r2SCAN meta-GGA run on L10 CuNi, (110) face, 10.3 Å film (remark: doubtful) finished: near-Fermi-level density of states (DOS, window half-width ≈ 0.2 eV) = 1.234 states/eV per atom
PET-MAD-S 1.6 (machine-learned potential) run on Al4N6ScY (Pm) finished: bulk elastic modulus = 140 GPa
r2SCAN meta-GGA run on ordered GaP0.4As0.6 (Imm2), (100) face, 3.9 Å film finished: electron affinity (EA) = 3.57 eV
PW91 run on Fe2Ni (P-3m1), (10-10) face, 13.5 Å film finished: near-Fermi-level density of states (DOS, window half-width ≈ 0.2 eV) = 1.081 states/eV per atom, spin polarization P close to the Fermi level = -44.24 %, maximum atom-resolved spin moment = 2.898 μB
DFT (PBE) run on SnSi5Ge3C3 (Cm) finished: formation energy = 0.35 eV per atom
HSE06@PBE run on ordered Ba0.5Sr0.5F2 (P4/nmm), (100) face, 6.3 Å film finished: electron affinity (EA) = 0.78 eV
DFT (PBE) run on C4NbZr3 (R-3m), neutral Zr_{Nb}, 32-atom cell finished: near-Fermi-level density of states (DOS, window half-width ≈ 0.4 eV) = 0.224 states/eV per atom
SevenNet-0 (machine-learned potential) run on TaV (P21/m) finished: average volume per atom = 16.1 Å^3/atom
DFT (PBEsol) run on cubic F2Sr (Fm-3m), neutral H_{i}, 24-atom cell finished: cell spin magnetic moment = 1 μB, maximum atom-resolved spin moment = 0.354 μB
PET-OMat-S (machine-learned potential) run on antifluorite Cl6K2Pt finished: average volume per atom = 27.9 Å^3/atom [experiment: volume 24.95 Å³/atom (8 K, diffraction)]
r²SCAN+D3(BJ) run on rock-salt CSc finished: bulk elastic modulus = 165 GPa
DFT (PBE) run on marcasite-type As2Ru, Co_{Ru}, 1 in 8 (remark: doubtful) finished: cell spin magnetic moment = 1 μB
DFT (PBEsol) run on PtO (P42/mmc), (101) surface, 8.0 Å film finished: theoretical band-gap energy = 0.00 eV [experiment: PtO (phase not stated): band gap 1.3 eV (anodic passive film on the metal)]
DFT (PBE) run on SnGe2N4 (Imma), neutral N vacancy (next to 3 Ge and 1 Sn), 28-atom cell, from the pure elements finished: E_form = 1.28 eV
PBE+D3 run on ordered Ga0.375Al0.625Sb0.375As0.625 (Cm) finished: theoretical band-gap energy = 0.32 eV
HSE06@PBE run on ordered Hf0.5Zr0.5O2 (Pc), (010) face, 10.1 Å film finished: theoretical E_g (direct) = 5.328 eV
DFT (PBE) run on Al2InSb3 (P3m1), (11-20) face, 9.0 Å film finished: average nearest-neighbor distance = 2.714 Å, film thickness t from the outermost nuclear positions = 7.747 Å, shortest interatomic distance = 2.674 Å
PW91 run on Bi4O4SeTe (Cmmm) (remark: doubtful: it includes the strain energy of another functional's geometry) finished: enthalpy of mixing ΔH_mix from the I4/mmm end members Bi2O2Se and Bi2O2Te = 9.546 meV/atom
DFT (PBE) run on ilmenite-type LiNbO3 (R-3), (0001) face, 18.9 Å film finished: electron affinity (EA) = 2.93 eV [experiment: LiNbO3 (R3c): electron affinity 1.5 eV]
DFT (PBE) run on CuO (P42/mmc), (101) face, 10.3 Å film finished: work function = 5.41 eV [experiment: CuO (C2/c): work function 5.34 eV (photoemission)]
DFT (PBEsol) run on AgCuNiSn (Pm), In_{Ag} (next to 2 Ag, 2 Cu, 4 Ni and 4 Sn), 12.5% In finished: near-Fermi-level density of states (DOS, window half-width ≈ 0.4 eV) = 0.426 states/eV per atom
DFT (PBE) run on ordered Ge0.75Si0.25O2 (P2/m), Al_{Si}, 1 in 4 finished: ΔE_sub = 0.49 eV
optB88-vdW run on PtS2 (P-3m1), 2D sheet, 1 layer finished: m_e* = 0.39 m₀
DFT (PBEsol) run on ordered Mg0.125Cd0.375Zn0.5O (R-3m) finished: ρ_calc = 7.105 g/cm3, average nearest-neighbor distance = 2.179 Å, a-axis lattice constant = 6.277 Å, lattice parameter c = 15.43 Å, average distance between Mg and its 6 nearest neighbours = 2.212 Å, average distance between Cd and its 6 nearest neighbours = 2.309 Å
DFT (PBEsol) run on AlCu6Ti (Pmm2), neutral Al_{Ti}, 32-atom cell finished: near-Fermi-level density of states (DOS, window half-width ≈ 0.4 eV) = 0.421 states/eV per atom
r2SCAN meta-GGA run on Al2AsGaSb2 (Imm2) finished: m_h* (harmonic average over directions) = 0.163 m₀
revPBE run on petříčekite (CuSe2) finished: near-Fermi-level density of states (DOS, window half-width ≈ 0.2 eV) = 0.499 states/eV per atom
DFT (PBEsol) run on AlCuNiRh (Pmm2), (110) face, 4.3 Å film finished: γ_surf = 1.69 J/m²
DFT (PBEsol) run on otavite (CCdO3) finished: average volume per atom = 11.5 Å^3/atom [experiment: volume 11.39 Å³/atom (diffraction)]
DFT (PBE) run on rutile-type IrO2, (100) face, 4.5 Å film (remark: doubtful: it includes the strain energy of another functional's geometry) finished: γ_surf = 1.85 J/m²
DFT (PBEsol) run on Ge4P2BrCl, sheet (remark: doubtful) finished: valence band maximum below the vacuum level = 5.38 eV
DFT (PBEsol) run on C3Ta2Zr (P-3m1) finished: average volume per atom = 11.5 Å^3/atom